DFT results

According to PBE, Cd₃Se₂Te (P3m1) (sheared by +3.6% between the [11̄00] and [112̄0] axes) has a mean distance to the closest neighbouring atom of 2.710 Å, a shortest Te nearest-neighbour distance of 2.814 Å and a maximum distance from Te to its first-shell neighbors of 2.867 Å.
At the r²SCAN level, AlNb (R3̄m) shows a calculated E_gap of 0.00 eV.
According to PET-MAD-S 1.6 (machine-learned potential), Sn₂CuAu (P3̄m1) has a formation energy per atom of -0.07 eV per atom.
At the PET-MAD-S 1.6+D3(BJ) (machine-learned potential) level, LiAgH2 (Pmn21) shows a G_Hill of 14.00 GPa, an E_Hill of 37.90 GPa, an isotropic Poisson ratio (VRH) of 0.353, a polycrystalline P-wave velocity of 3.630 km s⁻¹, a transverse elastic wave velocity in the polycrystal of 1.730 km s⁻¹ and a Θ_D (elastic) of 265.7 K.
At the PBE level, ZrNiGe (Pnma) shows a lattice parameter along the a axis of 6.579 Å, a unit-cell edge length b of 3.892 Å and a cell parameter along the c axis of 7.384 Å. As measured, ZrNiGe (Pnma) has a = 6.553, b = 3.883, c = 7.36 Å (quoted from experiment, on the paper's own axes).
According to PBE, WMoN2 (P63/mmc) (-1.5% biaxial strain in the (0001) plane) (remark: without LO-TO splitting) has a highest optical phonon frequency at Γ of 571 cm^-1.
According to PBEsol, Ti₂ZnCdO₆ (R3) (+0.5% equibiaxial strain in (0001)) has a lattice parameter along the a axis of 5.187 Å, a cell parameter along the c axis of 14.15 Å, a ρ of 5.582 g/cm³, a mean distance to the closest neighbouring atom of 1.931 Å, a shortest Zn nearest-neighbour distance of 2.039 Å and a maximum distance from Zn to its first-shell neighbors of 2.245 Å.
At the PBEsol level, VWO5 (Pmn21) (at 6 GPa) shows a magnetic moment per atom of 0.11 Bohr magnetons per atom.
At the PBEsol level, SnLi₂N₂ (P3̄m1) shows a frequency of the lowest Γ-point optical mode (negative values denote imaginary frequencies) of 252.9 cm^-1.
According to PBEsol, AuPr₂O₄ (I4/mmm) (at the lattice parameters of La₂AuO₄) has a mean distance to the closest neighbouring atom of 2.250 Å and an average distance from the Pr site to its 4 nearest neighbors of 2.385 Å.
According to TASK, GaB₂As₃ (P3m1) has a calculated direct gap E_g,dir of 1.093 eV.
At the GFN1-xTB (tight binding) level, GeSi₂ (P3̄m1) (-2% equibiaxial strain in (0001)) shows an E(ε) − E(0) of 10.01 meV atom⁻¹ and a direction-averaged in-plane stress σ_ip (positive for tension) of -3.622 GPa.
According to PBEsol, SnZr₃O₈ (Pm3̄m) has a formation energy per atom of -2.98 eV per atom.
According to PBEsol, MnNi2Si (Fm-3m) has a largest atomic spin magnetic moment of 3.215 μ_B.
According to r²SCAN, CuAu-type In₀.₅Ga₀.₅As has a volume of 25.5 Å^3/atom.
According to PBEsol, InAlO3 (R3c) has a volume of 10.4 Å^3/atom.
At the PBE level, MnLiAs (P4/nmm) shows a largest atomic spin magnetic moment of 3.853 μ_B. Experimentally, it has an ordered moment of 3.72 μB (for Mn, at 1.6 K, by neutron diffraction, on a powder).
At the SevenNet-l3i5 (machine-learned potential) level, CdBaF₂Cl₂ (R3̄m) shows a volume of 26.0 Å^3/atom.
At the PET-OMat-S (machine-learned potential) level, Cr₂MoTi (Fm3̄m) shows a formation energy per atom of -0.01 eV per atom.
At the PBE+D3(BJ) level, Bi2Se (P-3m1) shows an electronic density of states near the Fermi level (within about 0.4 eV) of 0.450 states/eV per atom.
At the PBE+D3 level, AlGa₆Sb₇ (Cm) (remark: doubtful: it includes the strain energy of another functional's geometry) shows a formation energy per atom of -0.17 eV per atom.
At the r²SCAN level, 10H-ZnS shows a calculated E_gap of 2.81 eV. Measurements on ZnS (phase not stated) find a band gap of 3.54 eV (300 K, direct).
According to PBEsol, Pb₇Se₆Te (C2/m) has a volume of 29.1 Å^3/atom.
According to PBEsol, TiSiO₄ (P2) (sheared by +3% between the [100] and [001] axes) has a mean distance to the closest neighbouring atom of 1.676 Å, a shortest O nearest-neighbour distance of 1.625 Å and a maximum distance from O to its first-shell neighbors of 1.818 Å.